DFT results

rSCAN predicts that Zn2HfSiO6 in R3 (remark: doubtful: it includes the strain energy of another functional's geometry) has a ΔHf of -2.56 eV/atom.
DFT-PBEsol gives zinc(II) sulfide in P3m1 a hole eff. mass (directional harmonic avg.) of 0.377 m₀. As measured, ZnS (phase not stated) has a hole mass of 0.57 m_e (average weighted mass).
DFT-r2SCAN gives Pd3S in Cmcm an a-axis length of 7.358 angstrom, a lattice parameter b of 5.354 angstrom, a lattice parameter c of 6.406 angstrom, a density of 9.246 g/cm3, a mean nearest-neighbour (NN) spacing of 2.321 angstrom and a shortest center-to-vertex distance in the Pd coordination polyhedron of 2.301 angstrom. In the lab, Pd3S (orthorhombic high-temperature phase, Ama2) shows a density of 9.57 g/cm³ (quenched, X-ray).
WC gives Ni7Ge2Si2 in P3m1 (at p = 9 GPa) a density of states within about 0.4 eV of the Fermi energy of 0.494 states/eV per atom.
DFT-r2SCAN predicts that MoGa2 in P6222 ((0001) in-plane biaxial strain of -1.5%) has an a-axis length of 5.224 angstrom, a lattice parameter c of 13.27 angstrom, a density of 7.476 g/cm3, a mean nearest-neighbour (NN) spacing of 2.632 angstrom, a shortest center-to-vertex distance in the Ga coordination polyhedron of 2.639 angstrom and a distance from Ga to its farthest first-shell neighbor of 3.077 angstrom.
DFT-PBEsol predicts that MoWCoNi2Si4 in C2 (C2 ordering, 0% unlike pairs) has a volume per atom of 13.8 Å³/atom.
PBEsol+DMFT gives Ti2Co3Ge in P63/mmc a theoretical band gap of 0.00 eV.
rVV10 predicts that Sn4H6Cl10Ge4 in P-1 has a K0 of 12 GPa.
DFT-HSE06 predicts that bismuth disulfide in C2/m (at p = 2 GPa) has a theoretical smallest valence-to-conduction band gap at the same k-point of 1.909 eV.
HISS predicts that V5Ge in P-62m (fixed Ti5Ge cell) has a density of states within about 0.2 eV of the Fermi energy of 0.917 states/eV per atom.
PET-OMat-S+D3(BJ) (machine-learned potential) predicts that La2GeI2 in R-3m (at 2 GPa) has a volume per atom of 34.0 Å³/atom. Experiment gives La2GeI2 (R-3m) at ambient pressure a volume of 37.51 Å³/atom (diffraction).
DFT-PBEsol predicts that Zr3Fe2Cu in P4/mmm has a volume per atom of 15.8 Å³/atom.
r2SCANh+SOC gives Sc3In2Al2N7 in R3m a theoretical smallest valence-to-conduction band gap at the same k-point of 2.516 eV.
MACE-MPA-0 (machine-learned potential) predicts that YFeGe in P4/nmm (remark: doubtful: it relaxed to a cell whose proportions differ from the given one's by over 8%) has a ΔHf of -0.53 eV/atom.
DFT-HSE06 gives Ba3O in Cmme a K0 of 9 GPa.
DFT (LDA) gives Li5AsO5 in C2/m an electron band mass of 0.62 m₀.
r2SCAN+D3(BJ) gives CO2-III in Cmce (+2.25% biaxial strain in the (010) plane) a volume per atom of 14.4 Å³/atom. Measurements on unstrained CO2 (Pa-3) find a volume of 14.82 Å³/atom (150 K, diffraction).
r2SCAN+D3(BJ) gives CaIn2O4 in I4/mmm (remark: doubtful: the cell is unstable against strain in DFT) a K0 of 144 GPa.
DFT-r2SCAN predicts that Fe3Ir5CoNi in Pm (remark: doubtful: the cells may be in different spin or electronic states, so their differences needn't come from the stated change) has a net magnetic moment μ of 1.05 μB/atom.
DFT-r2SCAN gives In2Ga3AlAs6 in C222 (under biaxial strain of +3% in the (001) plane, other dimensions fixed) a theoretical band gap of 0.29 eV.
MS2 predicts that titanium monocarbide in Cmmm has a density of states within about 0.2 eV of the Fermi energy of 0.262 states/eV per atom and a ⟨vF⟩ of 5.326 10⁵ m/s.
BEEF-vdW predicts that Au2AlGaS4 in I222 (remark: doubtful: it relaxed to a cell whose proportions differ from the given one's by over 8%) has a volume per atom of 24.8 Å³/atom.
PET-OMat-S (machine-learned potential) predicts that Pd4AuCuSn2 in Pmmm ((001) in-plane biaxial strain of -3%) has a lowest ω_opt(Γ) (< 0 if imaginary) of 47.32 1/cm.
DFT-r2SCAN gives GaAl4BP6 in P3m1 (fixed GaAl4BAs6 cell) a mean nearest-neighbour (NN) spacing of 2.345 angstrom and a mean radius of the first coordination shell around the phosphorus site of 2.403 angstrom.